DFT results

| Compound | Space group | System | Theory | Remark | Result | experiment |
|---|---|---|---|---|---|---|
| PtNi3Si4 | Pmc2_1 | uniaxial strain ∥ [100]: -2% | PBE | - | lattice constant a 3.322 Å; lattice constant b 11.59 Å; lattice constant c 5.369 Å; density 7.766 g/cm³; mean distance to the nearest neighbour 2.318 Å; shortest distance from Ni to its first shell of neighbours 2.290 Å | - |
| YAlO3 | R32 | - | LDA | doubtful | hole mass (harmonic mean over directions) 1.692 m_e | - |
| Nd2CuO4 | I4/mmm | -1.5% (001) biaxial strain | PBEsol | - | density of states within about 0.2 eV of the Fermi level 1.691 states/eV per atom; spin polarisation near the Fermi level 95.65 %; largest spin moment on one atom 2.745 μB; energy relative to the unstrained cell 7.537 meV/atom; mean in-plane stress, positive in tension -6.444 GPa | Nd2CuO4 (I4/mmm): ordered moment = 1.3 μB (for Nd, roughly, at 0.4 K, by neutron scattering, on a single crystal) |
| Hg2SnF6 | P-31m | - | r2SCAN | - | elastic Debye temperature 170.8 K | - |